Compound; Space group; Case; Method; Remark; Result; observed
orthorhombic B2FePd; Amm2; -; r2SCAN; -; "mean density of states in a window of roughly ±0.2 eV centred on EF 0.384 states/eV per atom; Fermi-surface average of vF 3.568 10⁵ m/s; spin polarisation near the Fermi level -37.74 %; maximum spin magnetic moment on a single atom 2.026 μB"; -
antiperovskite Fe3NPd; -; -; PBEsol; -; "mean density of states in a window of roughly ±0.2 eV centred on EF 0.891 states/eV per atom; spin polarisation near the Fermi level -57.58 %; isotropic shear modulus μ (Hill approximation) 98.33 GPa; Hill Young's modulus EH 256.2 GPa; second-order elastic constant C11 369.0 GPa; second-order elastic constant C12 140.5 GPa"; -
rhombohedral Ni2PtRu; R-3m; at the lattice parameters of CoPtNi2; PBEsol; -; "mean density of states in a window of roughly ±0.2 eV centred on EF 1.231 states/eV per atom; Fermi-surface average of vF 3.399 10⁵ m/s"; -
tetragonal AuCu4Ga4Ni; P4mm; -; PW91; doubtful: the k-mesh, or the interpolation on it, may be too coarse; mean density of states in a window of roughly ±0.2 eV centred on EF 0.362 states/eV per atom; -
hexagonal MoReTe4; P-6m2; -; PBE; -; mean density of states in a window of roughly ±0.2 eV centred on EF 0.632 states/eV per atom; -
beta-PtTi; -; under an applied pressure of 9 GPa; AM05+SOC; -; "mean density of states in a window of roughly ±0.2 eV centred on EF 1.320 states/eV per atom; Fermi-surface average of vF 3.924 10⁵ m/s"; -
PtPdSi2; Pmn21; -3% biaxial strain in the (001) plane, other dimensions held; PBE; -; "mean density of states in a window of roughly ±0.2 eV centred on EF 0.273 states/eV per atom; energy relative to the unstrained structure 33.26 meV per atom; average in-plane normal stress (+ tensile, − compressive) -12.59 GPa"; -
monoclinic Ni2PtSi4Ti; Pm; at the lattice parameters of HfPtNi2Si4; LDA; -; mean density of states in a window of roughly ±0.2 eV centred on EF 0.476 states/eV per atom; -
tetragonal AgCuSi4Zr2; P-4m2; under uniaxial strain of +1% in the [110] direction; LDA; -; "mean density of states in a window of roughly ±0.2 eV centred on EF 0.394 states/eV per atom; energy relative to the unstrained structure 1.272 meV per atom; σ (uniaxial, tension positive) 2.459 GPa"; -
CSnZr2 MAX phase; -; -; r2SCAN; -; "mean density of states in a window of roughly ±0.2 eV centred on EF 0.371 states/eV per atom; isotropic shear modulus μ (Hill approximation) 89.26 GPa; Hill Young's modulus EH 220.1 GPa; second-order elastic constant C11 245.9 GPa; second-order elastic constant C12 68.86 GPa; second-order elastic constant C13 88.42 GPa"; Young's modulus 178 GPa
trigonal Ge4PbSi3; P3m1; -; PBEsol; -; mean density of states in a window of roughly ±0.2 eV centred on EF 0.141 states/eV per atom; -
tetragonal ordered Mo0.5W0.5B; I41md; at the lattice parameters of MoCrB2; LAK; -; mean density of states in a window of roughly ±0.2 eV centred on EF 0.266 states/eV per atom; -
CuAl4; Ccce; -; r2SCAN; -; mean density of states in a window of roughly ±0.2 eV centred on EF 0.303 states/eV per atom; -
rhombohedral BeCGeTe; R3m; -; rev-vdW-DF2; -; "mean density of states in a window of roughly ±0.2 eV centred on EF 0.526 states/eV per atom; Fermi-surface average of vF 7.164 10⁵ m/s"; -
MgSc2V2Cd; Cmmm; +2.4% biaxial strain in the (001) plane; WC; doubtful; mean density of states in a window of roughly ±0.2 eV centred on EF 0.600 states/eV per atom; -
orthorhombic CGe2Si3; Imm2; +1.5% biaxial strain parallel to (001); PBEsol; -; "mean density of states in a window of roughly ±0.2 eV centred on EF 0.077 states/eV per atom; energy relative to the unstrained structure 3.935 meV per atom; average in-plane normal stress (+ tensile, − compressive) 2.591 GPa"; -
PbHgSeTe; P4/mmm; at 2 GPa; PBEsol; -; "mean density of states in a window of roughly ±0.2 eV centred on EF 0.266 states/eV per atom; Fermi-surface average of vF 6.988 10⁵ m/s"; -
TaWSe4; P-6m2; on the lattice of TaWS4; PBEsol; -; mean density of states in a window of roughly ±0.2 eV centred on EF 0.471 states/eV per atom; -
hexagonal Ru3Si2Y; P6/mmm; at the lattice parameters of YRu3Al2; PBE; -; "mean density of states in a window of roughly ±0.2 eV centred on EF 0.983 states/eV per atom; maximum spin magnetic moment on a single atom 0.000 μB"; -
tetragonal CaMg2; I4/mmm; -; LAK; -; mean density of states in a window of roughly ±0.2 eV centred on EF 0.446 states/eV per atom; -
hexagonal NiSe; P63/mmc; -1% biaxial strain parallel to (0001); PBE+rVV10L; -; mean density of states in a window of roughly ±0.2 eV centred on EF 0.610 states/eV per atom; -
β1-PdZn; -; -; RPBE; -; "mean density of states in a window of roughly ±0.2 eV centred on EF 0.227 states/eV per atom; Fermi-surface average of vF 11.02 10⁵ m/s; isotropic shear modulus μ (Hill approximation) 47.21 GPa; Hill Young's modulus EH 126.1 GPa; second-order elastic constant C11 197.1 GPa; second-order elastic constant C12 77.07 GPa"; -
Ag3BO3; R32; -1.2% uniaxial strain along [0001]; PBEsol; doubtful: the average over energy may be far from the value at the Fermi level itself, and can even change the other way; mean density of states in a window of roughly ±0.2 eV centred on EF 0.235 states/eV per atom; -
C40 NbSi2; P6422; under uniaxial strain of +3% in the [1-100] direction; r2SCAN; -; mean density of states in a window of roughly ±0.2 eV centred on EF 0.350 states/eV per atom; -